According to DFT (PBE), AuSc3N (space group No. 221) (remark: doubtful: it includes the strain energy of another functional's geometry) has a heat of formation of -1.14 eV atom⁻¹. According to PET-MAD-S 1.6 (machine-learned potential), Sn5GeSi4 (space group R3m) has a heat of formation of 0.19 eV atom⁻¹. At the DFT (PBE) level, Mn2RuBa3O9 (space group No. 160) (remark: doubtful: it includes the strain energy of another functional's geometry) shows a heat of formation of -2.11 eV atom⁻¹. At the BLYP+D3(BJ) level, α-trimagnesium dibismuthide shows a heat of formation of -0.27 eV atom⁻¹. In experiments on Mg3Bi2 (P-3m1), the formation enthalpy is -150 kJ/mol (298 K, thermochemical tables). According to PBE+U, WFe2Sr3O9 (space group No. 194) has a heat of formation of -2.56 eV atom⁻¹. At the MACE-MPA-0 (machine-learned potential) level, In3Ag3Au2 (space group No. 25) shows a heat of formation of -0.07 eV atom⁻¹. According to r²SCAN+rVV10, GaB2N2P (space group No. 38) has a heat of formation of -0.31 eV atom⁻¹. According to PBE+D3(BJ), lutetium(III) phosphate (space group No. 181) (remark: doubtful: it includes the strain energy of another functional's geometry) has a heat of formation of -2.92 eV atom⁻¹. Measurements on LuPO4 (I41/amd) find a formation enthalpy of -1956 kJ/mol (powder, 298.15 K, oxide-melt solution calorimetry). According to DFT (PBEsol), Si3CO8 (space group No. 65) has a heat of formation of -1.82 eV atom⁻¹. At the DFT (r2SCAN) level, InVP2Cl2 (space group Pm) (remark: doubtful: it includes the strain energy of another functional's geometry) shows a heat of formation of -0.64 eV atom⁻¹. According to DFT (PBEsol), InSc2YN4 (space group No. 67) has a heat of formation of -1.41 eV atom⁻¹. According to MACE-MPA-0 (machine-learned potential), Sc2YN3 (space group No. 71) has a heat of formation of -1.84 eV atom⁻¹. At the DFT-LDA level, In4NPAs2 (space group No. 160) (remark: doubtful: it includes the strain energy of another functional's geometry) shows a heat of formation of -0.09 eV atom⁻¹. At the DFT (PBEsol) level, a sheet of SbI2 shows a heat of formation of -0.11 eV atom⁻¹. According to DFT (PBEsol), Ni4ZnY (space group No. 65) has a heat of formation of -0.39 eV atom⁻¹. According to SevenNet-l3i5 (machine-learned potential), SnZrSr2O6 (space group No. 123) has a heat of formation of -2.69 eV atom⁻¹. At the PBE+U level, NiLi5F8 (space group No. 12) shows a heat of formation of -2.85 eV atom⁻¹. At the DFT (PBEsol) level, Al7GaCu4 (space group No. 160) shows a heat of formation of -0.17 eV atom⁻¹. At the DFT (PBE) level, Al2GaScO6 (space group No. 146) (remark: doubtful: it includes the strain energy of another functional's geometry) shows a heat of formation of -2.90 eV atom⁻¹. At the DFT (PBEsol) level, NaSrIn3P4 (space group P-43m) shows a heat of formation of -0.26 eV atom⁻¹. According to MACE-MPA-0+D3(BJ) (machine-learned potential), sodium yttrium sulfide (space group No. 166) has a heat of formation of -2.00 eV atom⁻¹. At the DFT (PBE) level, Er3Ni6Ga2 (space group Im-3m) shows a heat of formation of -0.57 eV atom⁻¹. At the rev-vdW-DF2 level, cubic lead(II) titanate shows a heat of formation of -2.53 eV atom⁻¹. When PbTiO3 (P4mm) is measured, the formation enthalpy is -1191 kJ/mol (single crystal, 298 K, Knudsen effusion mass spectrometry with DSC heat capacities). At the WC level, MoTa4C5 (space group No. 166) (remark: doubtful: it includes the strain energy of another functional's geometry) shows a heat of formation of -0.56 eV atom⁻¹.